First-principles data

orthorhombic Y₂ScInN₄ [No. 25], neutral Inᵢ center, 32-atom cell by hybrid DFT (HSE06) -> theoretical max. energy gap near EF 1.303 eV, theoretical gap between the highest occupied and lowest unoccupied levels 0.000 eV
trigonal In₃GaAl₄N₈ [No. 156] by r²SCAN+rVV10 -> theoretical max. energy gap near EF 0.609 eV, theoretical gap between the highest occupied and lowest unoccupied levels 0.609 eV
orthorhombic CaCu₃O₄ [No. 65] by hybrid DFT (HSE06) (remark: doubtful) -> theoretical max. energy gap near EF 2.597 eV, theoretical gap between the highest occupied and lowest unoccupied levels 2.597 eV, maximum site-projected spin moment 0.650 Bohr magnetons
orthorhombic YSc₆GaN₈ [No. 25], neutral V_Sc center (site 3 of 6), 32-atom cell by HISS -> theoretical max. energy gap near EF 0.765 eV, theoretical gap between the highest occupied and lowest unoccupied levels 0.000 eV, maximum site-projected spin moment 0.577 Bohr magnetons
tetragonal Cs₂AgAuCl₂Br₄ [No. 139], S_Cl center, 1 in 8 by hybrid DFT (HSE06) (remark: doubtful: the run may have ended in a false, metastable or unconverged electronic or spin state) -> theoretical max. energy gap near EF 0.417 eV, theoretical gap between the highest occupied and lowest unoccupied levels 0.000 eV, maximum site-projected spin moment 0.772 Bohr magnetons
tetragonal Cd₂SnSe₄ [No. 82], Ge_Sn center, 1 in 5 by DD-r²SCANH -> theoretical max. energy gap near EF 2.138 eV, theoretical gap between the highest occupied and lowest unoccupied levels 2.138 eV
orthorhombic CsHg₂InSe₄ [No. 23], Al_Hg center, 1 in 8 by hybrid DFT (HSE06) -> theoretical max. energy gap near EF 1.763 eV, theoretical gap between the highest occupied and lowest unoccupied levels 0.000 eV
orthorhombic Ga₃AlP₂Sb₂ [No. 35] by r²SCANh+SOC -> theoretical max. energy gap near EF 0.900 eV, theoretical gap between the highest occupied and lowest unoccupied levels 0.900 eV
triclinic Sn₃PtS₄Se₄ [No. 1], neutral Se_Sn center (site 2 of 3), 24-atom cell by HSE06+D3(BJ) -> theoretical max. energy gap near EF 1.378 eV, theoretical gap between the highest occupied and lowest unoccupied levels 1.378 eV
Bi4Si3O12 [I-43d] by TASK -> theoretical max. energy gap near EF 5.772 eV, theoretical gap between the highest occupied and lowest unoccupied levels 5.772 eV [lab value: optical gap = 4.35 eV (single crystal, transmission cut-off wavelength)]
baddeleyite-type titanium(IV) oxide [No. 14], Sn_Ti center, 1 in 8 by SOGGA -> theoretical max. energy gap near EF 2.446 eV, theoretical gap between the highest occupied and lowest unoccupied levels 2.446 eV [lab value: TiO2 (TiO2(B)): band gap = 3.0 eV (n-type)]
monoclinic ordered Mg₀.₅Zn₀.₅Se [No. 8], neutral V_Mg center (site 2 of 4), 32-atom cell by hybrid DFT (HSE06) -> theoretical max. energy gap near EF 1.866 eV, theoretical gap between the highest occupied and lowest unoccupied levels 0.052 eV, net spin magnetic moment per cell 2 Bohr magnetons, maximum site-projected spin moment 0.353 Bohr magnetons
ScGeNbO6 [P42nm], Fe substituting for Ge, 12.5% Fe by r²SCAN+rVV10 -> theoretical max. energy gap near EF 1.225 eV, theoretical gap between the highest occupied and lowest unoccupied levels 1.225 eV
monoclinic KNbO₃ (potassium metaniobate) [No. 6] by GW (G0W0@r²SCAN) -> theoretical max. energy gap near EF 3.474 eV, theoretical gap between the highest occupied and lowest unoccupied levels 3.474 eV
GaAl5As3Sb3 [Pm], neutral As-on-Al antisite (site 3 of 5), 48-atom cell by AM05 -> theoretical max. energy gap near EF 0.441 eV, theoretical gap between the highest occupied and lowest unoccupied levels 0.441 eV
monoclinic Hf₃S₂Se₃Te [No. 8], neutral Te_S center (site 2 of 2), 27-atom cell by r²SCAN+D3(BJ) -> theoretical max. energy gap near EF 0.276 eV, theoretical gap between the highest occupied and lowest unoccupied levels 0.276 eV